Computed values

Calculations on InBiS$_3$ (Cmc2$_1$, #36) with rVV10 yield a volume of 27.6 Å^3/atom.
With HSEsol, we obtain for Ni$_4$Sr$_3$BaSi$_4$ (I4mm, #107) a volume of 23.7 Å^3/atom.
With HSE06, we obtain for ZnMg$_6$Se$_3$Te$_4$ (R3m, #160) a volume of 29.8 Å^3/atom.
In experiments on BaSiN2 (Cmce), the volume is 15.09 Å³/atom (150 K, diffraction). Calculations on BaSiN$_2$ (I$\bar{4}$2d, #122) with HSE06 yield a volume of 14.3 Å^3/atom.
Calculations on IrCoGe4 (P4/mmm) with PBEsol yield a volume of 15.8 Å^3/atom.
With PET-OMat-S (machine-learned potential), we obtain for Au$_5$RhCr$_2$ (I4/mmm, #139) a volume of 16.7 Å^3/atom.
In the lab, unstrained TiO2 (Pnma) shows a volume of 11.43 Å³/atom (diffraction). Calculations on ramsdellite TiO$_2$ (Pnma, #62) (+2.4% biaxial strain in the (100) plane) with HSE06 yield a volume of 11.7 Å^3/atom.
With MACE-MPA-0 (machine-learned potential), we obtain for NiMnCo$_2$B$_2$ (Fmm2, #42) a volume of 8.9 Å^3/atom.
Calculations on NbPt (P4/mmm) with vdW-DF3-opt2 yield a volume of 16.1 Å^3/atom.
In experiments on TiSi2 (Fddd), the volume is 14.14 Å³/atom (diffraction). With PBEsol, we obtain for C49 TiSi$_2$ (Cmcm, #63) a volume of 13.9 Å^3/atom.
With r2SCAN, we obtain for SnRbP (R3m, #160) a volume of 31.7 Å^3/atom.
With PET-OMAD-S (machine-learned potential), we obtain for SrSc2HfO6 (P-3m1) a volume of 13.3 Å^3/atom.
Calculations on hexagonal NbB$_2$ (-0.8% biaxial strain in the (10-10) plane) with PBEsol+SOC yield a volume of 9.0 Å^3/atom.
Calculations on KAlSeTe (I212121) (+1.2% uniaxial strain along [010]) with r2SCAN+SOC yield a volume of 32.8 Å^3/atom.
Calculations on Au$_3$Na$_2$KSbP (R3m, #160) (-0.8% biaxial strain in the (0001) plane) with PET-OMat-S (machine-learned potential) yield a volume of 25.5 Å^3/atom.
With PET-OMAD-S (machine-learned potential), we obtain for Sn$_3$Ge$_3$Se$_4$Te$_2$ (Cm, #8) a volume of 25.8 Å^3/atom.